Q: What does r²SCANh give for HfZnLu2O6 in Cmc21?
A: The mean atomic volume is 11.9 A^3/atom.

Q: What does optB86b-vdW give for 1T-ZrS2?
A: The mean atomic volume is 22.5 A^3/atom.

Task: estimate the r²SCAN+rVV10 result for ThLaAsN4 in P21.
Answer: mean atomic volume 15.5 A^3/atom

Task: estimate the r²SCAN+U result for FeLaO3 in I4/mcm.
Answer: mean atomic volume 12.1 A^3/atom
In the lab, FeLaO3 (Pnma) shows a volume of 12.11 Å³/atom (diffraction).

Q: What does r²SCAN+U give for U4Li2O13 in I4/mmm?
A: The mean atomic volume is 15.7 A^3/atom.

Q: What does r2SCAN give for MnP-type RhSi?
A: The mean atomic volume is 13.7 A^3/atom.
In experiments on RhSi (P21/c), the volume is 13.04 Å³/atom (diffraction).

Q: What does r2SCAN give for CrVTiB2 in P42/mnm?
A: The mean atomic volume is 10.0 A^3/atom.

Task: estimate the PBEsol result for CrSc2Rb3O6 in C2/m.
Answer: mean atomic volume 13.8 A^3/atom

Q: What does r2SCAN give for ZnPdRb4Sb2 in C2/m?
A: The mean atomic volume is 36.6 A^3/atom.

Task: estimate the r2SCAN result for NpUB4 in P6/mmm.
Answer: mean atomic volume 11.3 A^3/atom

Q: What does PBE give for AlMo2Ti2C3 MAX phase?
A: The mean atomic volume is 11.7 A^3/atom.

Task: estimate the r²SCAN+rVV10 result for EuSO4 in P4/n.
Answer: mean atomic volume 12.4 A^3/atom

Q: What does HSE06+D3 give for TiZnBi2O6 in Amm2?
A: The mean atomic volume is 14.6 A^3/atom.

Task: estimate the r2SCAN result for AuCsICl2 in I4/mmm.
Answer: mean atomic volume 36.1 A^3/atom

Q: What does r²SCAN+rVV10 give for Mg2TiO6Te in R-3?
A: The mean atomic volume is 12.4 A^3/atom.

Q: What does r²SCAN+rVV10 give for Cu2Tl3O4Br in P4/mmm?
A: The mean atomic volume is 16.5 A^3/atom.